Q: What does r²SCAN+rVV10 give for Ca1 Cu2 Pb1 Sn1 Te4(110) surface in F222?
A: The surface energy is 0.52 J m⁻².

Q: What does r²SCAN+rVV10 give for Bi1 Sb1 Te3 in R3m?
A: The compression modulus is 30 GPa.

Task: estimate the r²SCAN+rVV10 result for Sr1 Te4 Y3 in P63mc.
Answer: formation energy per atom -1.66 eV atom⁻¹

Q: What does r²SCAN+rVV10 give for Ga4 Ge1 Sb2 Se1 in I-42m?
A: The atomic volume is 26.0 A^3/atom.

Q: What does DFT (r2SCAN) give for Mg1 N8 Ti6 in Fm-3m?
A: The crystal density is 4.80 g cm⁻³, the E_hull (compound itself excluded from the hull) is 111 meV atom⁻¹, the E_coh per atom is 6.17 eV atom⁻¹ and the total density of states (TDOS) at E_F is 0.16 per eV per atom.

Task: estimate the PBEsol, with the gap widened to HSE06's result for cubic CdSe in F-43m (carriers: holes).
Answer: high-frequency dielectric constant with the band gap corrected to the HSE06 value 6.4 and static dielectric constant ε_0 with a scissor correction to the HSE06 gap 10.2

Q: What does HSE06+D3 give for Sb1 Si1 Te3 in R-3?
A: The computed direct gap E_g^dir is 0.71 eV, the crystal density is 5.94 g cm⁻³ and the E_hull (compound itself excluded from the hull) is -22 meV atom⁻¹.
Experimentally, it has a band gap of 0.6 eV (powder, optical absorption edge).

Task: estimate the r²SCAN, from the Fermi surface result for Be1 Ir1 in Pm-3m.
Answer: ⟨ω_p⟩ 10.07 eV

Q: What does G0W0 with spin-orbit coupling give for TlIO3 in R3m?
A: The computed band gap is 4.16 eV.

Task: estimate the r²SCAN with the gap of VASP's r²SCAN, with independent particles result for Bi1 Dy3 K4 S8 in R-3m (gap: own, wavelength: 193, period: 100, width: 30, height: 150).
Answer: index of refraction of the film at 193 nm 2.18 and film extinction coefficient at 193 nm 1.24

Q: What does DFT (r2SCAN) give for Co2 Gd1(111) surface in Fd-3m?
A: The surface energy is 1.32 J m⁻².

Q: What does G0W0 with spin-orbit coupling give for HgCd2BeTe4 in P-4m2?
A: The computed band gap is 1.30 eV.